DFT results

With HSE06, we obtain for triclinic Sn4SiGe3Se12 (space group P1) (remark: doubtful: it includes the strain energy of another functional's geometry) an excess enthalpy over a mechanical mixture of P21/c SnGeSe3 and P21/c SnSiSe3 of 0.402 meV per atom.

With HISS, we obtain for monoclinic Sr2Ca2Mg2SbAsP2 (space group Cm) a mh* (harmonic average over directions) of 0.341 m_0 and an excess enthalpy over a mechanical mixture of Cm Sr2Ca2Mg2AsP3 and Cm Sr2Ca2Mg2Sb3As of 14.49 meV per atom.

Calculations on Ga2S3 (space group Imm2) with PBEsol (remark: without LO-TO splitting) yield a highest phonon wavenumber at q = 0 (without LO–TO splitting) of 393 cm^-1. In the lab, Ga2S3 (Cc) shows a highest zone-centre phonon of 407 cm⁻¹ (powder, Raman scattering).

Calculations on Rb2PdCd2Cl8 (space group C2/m) with r²SCAN+D3(BJ)-ATM yield a highest phonon frequency at q = 0 for the cell used in the calculation of 340.6 cm^-1.

Calculations on tetragonal Co4Zn (space group I4/m) with PBEsol yield a B0 of 210 GPa.

With r2SCAN, we obtain for RbAcTe2 (space group P63/mmc) a static relative permittivity of 10.7.

Calculations on AgZnPO4 (space group I-4) (+0.8% biaxial strain in the (001) plane) with r²SCAN+D3(BJ) yield a lowest q = 0 optical phonon frequency ν_opt (minus sign if imaginary) of 77.78 cm^-1, a mean clamped-ion dielectric constant of 2.916, an isotropically averaged refractive index n(λ → ∞) of 1.708 and a birefringence (ne − no) of -0.018.

With PBEsol, we obtain for CaPdF6 (space group Fm-3m) (+1% biaxial strain in the (111) plane) a ΔE vs. the undeformed cell of 0.454 meV per atom and an average in-plane normal stress (+ tensile, − compressive) of 0.413 GPa.

With LDA, we obtain for cubic Lu3TlC (space group Pm-3m) (same cell size and shape as La3TlC) a lowest q = 0 optical phonon frequency ν_opt (minus sign if imaginary) of 28.38 cm^-1.

With LDA, we obtain for trigonal HfTi2S6 (space group P-31m) an atomic volume of 18.4 A^3/atom.

With LDA, we obtain for tetragonal zinc(II) fluoride (space group P42/mnm) (same cell size and shape as MgF2) a theoretical minimum direct band gap of 3.376 eV. In the lab, unstrained ZnF2 (P42/mnm) shows a band gap of 7.0 eV.

With PET-OMat-S (machine-learned potential), we obtain for LaZnHfAs3 (space group P21/m) a Voigt–Reuss–Hill shear modulus of 41.23 GPa, an isotropic Young's modulus in the Voigt–Reuss–Hill (VRH) scheme of 102.7 GPa, an isotropic Poisson ratio (VRH) of 0.246, a polycrystalline longitudinal sound velocity of 4.102 km s⁻¹, an aggregate shear-wave velocity VS of 2.382 km s⁻¹ and a θD from elastic constants of 276.1 K.